ordered Al0.75In0.25P (space group P-43m) by PBE+D3 → volume 21.8 Å³ per atom
V5Ta2TiC4 (space group P3m1) by MACE-MPA-0 (machine-learned potential) → volume 11.9 Å³ per atom
α-gallium sesquioxide, +1.2% axial strain in the [11-20] direction by GFN1-xTB (tight binding) → volume 10.5 Å³ per atom; vs lab value: unstrained Ga2O3 (C2/m): volume 10.44 Å³/atom (273 K, diffraction)
beta-diantimony tritelluride, P = 2 GPa by DFT-LDA → volume 29.5 Å³ per atom; vs lab value: Sb2Te3 (R-3m) at ambient pressure: volume 31.97 Å³/atom (302 K, diffraction)
LiCdH2 (space group P4/mmm) by vdW-DF-cx → volume 11.6 Å³ per atom
SnPbCs2Br6 (space group P4/mmm), P4/mmm ordering, 67% unlike pairs by GGA-PBEsol → volume 39.5 Å³ per atom
In6As5Sb (space group Cm) by PET-OMat-S (machine-learned potential) → volume 30.8 Å³ per atom
WVO5 (space group Pmn21), P = 6 GPa by MACE-MPA-0 (machine-learned potential) → volume 13.0 Å³ per atom
In5NP2As2 (space group R3m) by r²SCAN → volume 24.7 Å³ per atom
In4NP3 (space group R3m) by GFN1-xTB (tight binding) → volume 24.4 Å³ per atom
MgCd2Se3 (space group P21), -0.5% uniaxial strain along [010] by PET-OMAD-S (machine-learned potential) → volume 27.4 Å³ per atom
ordered TiSi0.75Ge0.25 (space group P2/m), P = 10 GPa by MACE-MPA-0 (machine-learned potential) → volume 13.8 Å³ per atom